Calculated properties

WMoS4 in P-3m1 was studied in rev-vdW-DF2, where its calculated density equals 6.305 g/cm3, its average distance from each atom to its closest neighbor equals 2.413 Å, its cell length a equals 3.169 Å, its c lattice constant equals 24.72 Å and its average S-site bond length (3 nearest neighbors) equals 2.413 Å.
B2 cobalt aluminide was studied in GGA-PBEsol, where its calculated density equals 6.341 g/cm3, its average distance from each atom to its closest neighbor equals 2.445 Å, its cell length a equals 2.823 Å and its average Co-site bond length (8 nearest neighbors) equals 2.445 Å. In experiments on it, the density is 6.04 g/cm³ (given as specific gravity) and a = 2.854 Å (β).
HfZrO₄ (HZO) in C2/m was studied in r²SCAN, where its calculated density equals 6.327 g/cm3, its average distance from each atom to its closest neighbor equals 1.997 Å, its cell length a equals 13.19 Å, its cell parameter along the b axis equals 3.965 Å, its c lattice constant equals 7.012 Å and its angle β between the conventional lattice vectors a and c equals 107.2 deg.
Within GGA-PBE, Sn₃Si₅Ge₈ in Cm (ordered Cm structure with 46% unlike-atom pairs) is found to have a calculated density of 4.510 g/cm3, an average distance from each atom to its closest neighbor of 2.470 Å, a cell length a of 13.69 Å, a cell parameter along the b axis of 4.122 Å, a c lattice constant of 14.29 Å and an angle β between the conventional lattice vectors a and c of 100.0 deg.
Within GGA-PBEsol, ScZrMnCo in P4mm is found to have a calculated density of 6.792 g/cm3, an average distance from each atom to its closest neighbor of 2.693 Å, a cell length a of 3.131 Å, a c lattice constant of 6.235 Å and an average Zr-site bond length (8 nearest neighbors) of 2.684 Å.
CaCd₂Sb₂ in P-3m1 was studied in GGA-PBE, where its calculated density equals 5.721 g/cm3, its average distance from each atom to its closest neighbor equals 2.983 Å, its cell length a equals 4.723 Å, its c lattice constant equals 7.639 Å and its average Sb-site bond length (7 nearest neighbors) equals 3.079 Å. Experiment gives it a = 4.649, c = 7.597 Å (diffraction).
NiPdSi₂ in Pmn2₁ was studied in GGA-PBE, where its calculated density equals 6.699 g/cm3, its average distance from each atom to its closest neighbor equals 2.358 Å, its cell length a equals 3.407 Å, its cell parameter along the b axis equals 5.432 Å, its c lattice constant equals 5.927 Å and its average Ni-site bond length (10 nearest neighbors) equals 2.590 Å.
Within GGA-PBEsol, Zr3SiO8 in Pmm2 is found to have a calculated density of 5.515 g/cm3, an average distance from each atom to its closest neighbor of 1.905 Å, a cell length a of 3.465 Å, a cell parameter along the b axis of 7.002 Å, a c lattice constant of 5.333 Å and an average Si-site bond length (4 nearest neighbors) of 1.788 Å.
Within PBE+D3(BJ), WTiS2Te2 in P-6m2 is found to have a calculated density of 7.410 g/cm3, an average distance from each atom to its closest neighbor of 2.600 Å, a cell length a of 3.260 Å, a c lattice constant of 13.42 Å and an average Ti-site bond length (6 nearest neighbors) of 2.769 Å.
Within GGA-PBEsol, Ga₂SeS in Pmn2₁ is found to have a calculated density of 4.399 g/cm3, an average distance from each atom to its closest neighbor of 2.385 Å, a cell length a of 3.720 Å, a cell parameter along the b axis of 9.352 Å, a c lattice constant of 5.436 Å and an average Ga-site bond length (4 nearest neighbors) of 2.405 Å.
ScVInC in P-6m2 was studied in GGA-PBEsol, where its calculated density equals 6.152 g/cm3, its average distance from each atom to its closest neighbor equals 2.334 Å, its cell length a equals 3.113 Å, its c lattice constant equals 14.32 Å and its average V-site bond length (3 nearest neighbors) equals 2.051 Å.
Within GGA-PBE, BiMnO₃ (bismuth manganite) in R3 (remark: not the ground state) is found to have a calculated density of 8.246 g/cm3, an average distance from each atom to its closest neighbor of 2.034 Å, a cell length a of 5.603 Å, a c lattice constant of 13.86 Å and an average Mn-site bond length (6 nearest neighbors) of 2.043 Å. Experimentally, BiMnO3 (perovskite) has a density of 8.43 g/cm³ (from unit-cell volume).
Within PBE+D3(BJ), AuGaTe₂ in P-6m2 is found to have a calculated density of 6.932 g/cm3, an average distance from each atom to its closest neighbor of 2.724 Å, a cell length a of 4.595 Å, a c lattice constant of 20.51 Å and a d_avg (Te site to first-shell neighbours) of 2.758 Å.
TeSe₂ in P4₃2₁2 was studied in GGA-PBE, where its calculated density equals 4.848 g/cm3, its average distance from each atom to its closest neighbor equals 2.623 Å, its cell length a equals 6.526 Å, its c lattice constant equals 9.187 Å and its d_avg (Se site to first-shell neighbours) equals 2.623 Å.
Within GGA-PBE, Ba₅Si₃ in I4/mcm is found to have a calculated density of 4.234 g/cm3, an average distance from each atom to its closest neighbor of 3.227 Å, a cell length a of 8.488 Å, a c lattice constant of 16.79 Å and a d_avg (Ba site to first-shell neighbours) of 3.525 Å.
Within GGA-PBEsol, rock-salt ScS in Fm-3m is found to have a calculated density of 3.738 g/cm3, an average distance from each atom to its closest neighbor of 2.577 Å, a cell length a of 5.153 Å and an average Sc-site bond length (6 nearest neighbors) of 2.577 Å. Measurements on it find a density of 3.59 g/cm³ (pycnometry) and a = 5.19 Å (NaCl type, 298 K).
Within GGA-PBEsol, Rb2Sn2O5 in P4/mmm is found to have a calculated density of 5.566 g/cm3, an average distance from each atom to its closest neighbor of 2.215 Å, a cell length a of 3.994 Å, a c lattice constant of 9.132 Å and an average Sn-site bond length (5 nearest neighbors) of 2.037 Å.
Within GGA-PBE, Ca₆N₂SbAs in Fm-3m (+2.4% (110) biaxial strain) is found to have a calculated density of 3.312 g/cm3, an average distance from each atom to its closest neighbor of 2.628 Å, a minimum distance from As to its nearest neighbors of 3.379 Å, a maximum distance from As to its first-shell neighbors of 3.493 Å and an out-of-plane strain ε⊥ for the (110) orientation of -0.929 %.
TaMnB4 in Pmmm was studied in GGA-PBEsol, where its calculated density equals 9.233 g/cm3, its average distance from each atom to its closest neighbor equals 1.922 Å, its cell length a equals 3.044 Å, its cell parameter along the b axis equals 3.173 Å, its c lattice constant equals 5.198 Å and its average Ta-site bond length (12 nearest neighbors) equals 2.376 Å.
GaNO₄ in P3₁21 was studied in DFT-LDA, where its calculated density equals 4.256 g/cm3, its average distance from each atom to its closest neighbor equals 1.447 Å, its cell length a equals 4.342 Å, its c lattice constant equals 10.59 Å and its average N-site bond length (4 nearest neighbors) equals 1.367 Å.
Ge₂SSe in P4/mmm was studied in GGA-PBEsol, where its calculated density equals 5.237 g/cm3, its average distance from each atom to its closest neighbor equals 2.729 Å, its cell length a equals 3.859 Å, its c lattice constant equals 5.458 Å and its average Ge-site bond length (6 nearest neighbors) equals 2.729 Å.
Within PBE+D3(BJ), 1T-niobium disulfide is found to have a calculated density of 4.751 g/cm3, an average distance from each atom to its closest neighbor of 2.469 Å, a cell length a of 3.322 Å, a c lattice constant of 5.742 Å and an average Nb-site bond length (6 nearest neighbors) of 2.469 Å. Measurements on NbS2 (P-3m1) find a = 3.42, c = 5.938 Å (film, 293 K, synchrotron powder XRD). Measurements on NbS2 (phase not stated) find a density of 4.4 g/cm³.
Within GGA-PBE, PbSiGe₂ in P3m1 is found to have a calculated density of 5.798 g/cm3, an average distance from each atom to its closest neighbor of 2.551 Å, a cell length a of 4.225 Å, a c lattice constant of 21.15 Å and an average Pb-site bond length (4 nearest neighbors) of 2.703 Å.
Mg5SSe2Te2 in Imm2 was studied in r²SCAN, where its calculated density equals 3.342 g/cm3, its average distance from each atom to its closest neighbor equals 2.597 Å, its cell length a equals 4.324 Å, its cell parameter along the b axis equals 4.326 Å, its c lattice constant equals 30.10 Å and its average Mg-site bond length (4 nearest neighbors) equals 2.639 Å.